formula  space group  theory  electronic permittivity by r2SCAN  measured
K2PbIn2O6  Cmcm  r2SCAN meta-GGA  3.59  -
Mg2InSbN4  Pmn2_1  r2SCAN meta-GGA  5.46  -
Mg2OS  Pmmn  r2SCAN meta-GGA  4.14  -
Li2ZnSnS4  Pmn2_1  r2SCAN meta-GGA  4.63  -
TlSbF6  R-3  r2SCAN meta-GGA  2.51  -
rutile-type ZrO2  P4_2/mnm  r2SCAN meta-GGA  4.67  ZrO2 (phase not stated): electronic permittivity 4.8 (refractive index squared)
TlErS2  R-3m  r2SCAN meta-GGA  6.58  -
Sr3WO6  Fm-3m  r2SCAN meta-GGA  3.93  -
hexagonal YGaO3  P6_3cm  r2SCAN meta-GGA  3.90  -
CuMg2AlSe4  I-42m  r2SCAN meta-GGA  5.41  -
Ti3Sn7O20  Cmmm  r2SCAN meta-GGA  4.77  -
wurtzite-derived BeSiN2  -  r2SCAN meta-GGA  4.27  -
Cu2InBSe4  I-4  r2SCAN meta-GGA  9.33  -
Cs2ZrSe3  Cmcm  r2SCAN meta-GGA  4.47  -
AgCd2AlO4  I-42m  r2SCAN meta-GGA  4.70  -
BaCaSn  Pnma  r2SCAN meta-GGA  14.16  -
Bi2S3  Pnma  r2SCAN meta-GGA  12.82  electronic permittivity 10.9 (orthorhombic)
DyCu3S3  R-3  r2SCAN meta-GGA  8.86  -
Al3AsSe3  Cm  r2SCAN meta-GGA  6.00  -
Ag2CdSiSe2S2  C2  r2SCAN meta-GGA  6.51  -
ordered Mg0.8Zn0.2Te  R3m  r2SCAN meta-GGA  5.49  -
Bi2O2Se  I4/mmm  r2SCAN meta-GGA  10.96  electronic permittivity 13.3 (single crystal, in the basal plane, infrared reflectivity fit)
MgGa2SnN4  I-42m  r2SCAN meta-GGA  5.74  -
langasite-type Ca3Al3NbSi2O14  -  r2SCAN meta-GGA  3.16  -
Sc2GeO5  C2/c  r2SCAN meta-GGA  3.77  -
SrZnO2  Pnma  r2SCAN meta-GGA  3.88  -
Tm3B5O12  Pmna  r2SCAN meta-GGA  3.38  -
SrZnOTe  P6_3mc  r2SCAN meta-GGA  5.45  -
monoclinic GaAlO3  -  r2SCAN meta-GGA  3.34  -
AgZn2BO4  I-42m  r2SCAN meta-GGA  4.31  -
LiBaScS3  Cmcm  r2SCAN meta-GGA  5.67  -
NbBO4  I4_1/amd  r2SCAN meta-GGA  5.46  -